Simulation summary

compound, symmetry, case, theory, remark, result, experimental value
Ru, Fm-3m, -0.5% biaxial strain in the (111) plane, rSCAN, -, mean atomic volume 13.5 Å³ per atom, unstrained Ru (P63/mmc): volume 13.55 Å³/atom (diffraction)
Ti₄MnAu₃, P4/mmm, cell parameters taken from Ti₄MnCu₃, DFT (LDA), -, net spin moment 0.00 μB/atom, -
Cr₃NbHf₂N₆, P3m1, -, TM, doubtful: it includes the strain energy of another functional's geometry, E_f -1.09 eV per atom, -
B₂AsN, R3m, -, BEEF-vdW, -, "near-Fermi-level density of states (DOS, window half-width ≈ 0.2 eV) 0.045 states/eV per atom", -
YLu2Sc3Pd6, Immm, -0.5% uniaxial strain along [001], BEEF-vdW, -, "near-Fermi-level density of states (DOS, window half-width ≈ 0.4 eV) 0.698 states/eV per atom", -
In2CrO6, I-42m, on the lattice of In2MoO6, DFT (r2SCAN), -, mean distance to the closest neighbouring atom 1.912 Å; mean bond length between the Cr site and its 4 nearest neighbours 1.664 Å, -
SrLaZn₂Si₂, C2/c, -, DFT (r2SCAN), -, E_f -0.60 eV per atom, -
ScV₂, P6/mmm, +2% equibiaxial strain in (0001), DFT (LDA), -, mean atomic volume 15.7 Å³ per atom, -
Y2FeCoGe4, P1, -, hybrid DFT (HSE06), doubtful: it includes the strain energy of another functional's geometry, E_f -0.38 eV per atom, -
Ru₃Ir₂Ni₂, R3̄m, "biaxially strained by +2% in the (101̄0) plane, cell otherwise fixed", DFT (r2SCAN), -, mean distance to the closest neighbouring atom 2.628 Å; smallest first-neighbour distance of nickel 2.615 Å; longest Ni bond length in the first coordination shell 2.715 Å, -
NaHg₂AlS₄, I4̄2m, -, DFT (r2SCAN), -, average electron effective mass 0.18 mₑ, -
Sc₃O, P6₃22, -, DFT (r2SCAN), -, E_f -1.59 eV per atom, -
Co₃Sn₂AgIn₂, R3m, -, DFT (LDA), -, net spin moment 0.13 μB/atom, -
Co₂PtCu, P4mm, -, DFT (r2SCAN), -, mean atomic volume 12.3 Å³ per atom, -
C₁₂H₃₂N₂S₉, C2, -, HSE06+D3(BJ), -, E_f -0.17 eV per atom, -
Hf₄InGa, Cmmm, "under uniaxial strain of +2.4% in the [010] direction, other dimensions fixed", SCAN+rVV10, -, "near-Fermi-level density of states (DOS, window half-width ≈ 0.2 eV) 0.382 states/eV per atom", -
CuBSSe, Cc, P = 12 GPa, hybrid DFT (HSE06), -, calculated minimum vertical band gap 2.095 eV; harmonic mean of the directional hole effective masses 0.352 mₑ, -
Cr₂SSe₂, R3̄m, -, hybrid DFT (HSE06), -, maximum atom-resolved spin moment 3.177 Bohr magnetons, -
Ru₂Ta₂C₃, C2/m, cell parameters taken from Cr₂Ta₂C₃, HSE03, -, "near-Fermi-level density of states (DOS, window half-width ≈ 0.2 eV) 0.318 states/eV per atom", -
Y₄PdNi₂Zn, R3̄m, -, DFT (r2SCAN), -, E_f -0.48 eV per atom, -
B19 VPt, Pmma, +1.2% [100] uniaxial strain, MACE-MPA-0 (machine-learned potential), -, mean atomic volume 14.4 Å³ per atom, unstrained VPt (P4/mmm): volume 14.08 Å³/atom (diffraction)
Al₂PSb, I4̄2d, -2.4% [100] uniaxial strain, GLLB-SC, -, harmonic mean of the directional hole effective masses 0.342 mₑ, -
ZrPo, P6₃/mmc, -, hybrid DFT (HSE06), without LO-TO splitting, highest Γ-point phonon frequency 178 cm^-1, -
CoCu₃, Cmcm, "two-up, two-down spin sequence", HISS, -, "near-Fermi-level density of states (DOS, window half-width ≈ 0.4 eV) 0.265 states/eV per atom; maximum atom-resolved spin moment 1.924 Bohr magnetons", -